DFT results

DFT-PBEsol gives YTaO$_{4}$ [No. 4] an a-axis length of 5.134 angstrom, a lattice parameter b of 5.176 angstrom, a unit cell dimension c of 5.337 angstrom, a D$_{calc}$ of 7.889 g cm⁻³, an avg. NN distance r$_{NN}$ of 2.033 angstrom and a β angle of the conventional unit cell of 97.64 deg. Measurements on YTaO4 (phase not stated) find a density of 7.5 g/cm³ (Nb-activated phosphor).
PET-OMat-S (machine-learned potential) predicts that TaAlAs [No. 5] has a B$_{0}$ of 137 GPa.
DFT (LDA) gives LiInO$_{2}$ [No. 129] an elastic stiffness constant C$_{33}$ of 269.8 GPa and an elastic stiffness constant C$_{44}$ of 29.42 GPa.
DFT-PBE predicts that PbAs$_{2}$Nb$_{2}$O$_{9}$ [No. 139] has a cell volume per atom of 12.9 Å³/atom.
MACE-MPA-0 (machine-learned potential) predicts that HfMoN$_{2}$ [No. 187] has a cell volume per atom of 12.4 Å³/atom.
MACE-MPA-0 (machine-learned potential) gives ordered ScIn$_{0.5}$Ga$_{0.5}$O$_{3}$ [No. 8] (-0.75% uniaxial strain along [010]) a cell volume per atom of 12.3 Å³/atom.
DFT-PBE gives Ruddlesden–Popper LiLaTiO$_{4}$ (-1.5% biaxial strain in the (001) plane) a cell volume per atom of 12.4 Å³/atom. In the lab, unstrained LiLaTiO4 (P4/nmm) shows a volume of 12.28 Å³/atom (diffraction).
CHGNet 0.3.0 (machine-learned potential) gives ordered Sn$_{0.25}$Si$_{0.75}$ [No. 160] (on the lattice of GeSi3) (remark: without LO-TO splitting) a highest Γ-point phonon frequency of 432 cm-1.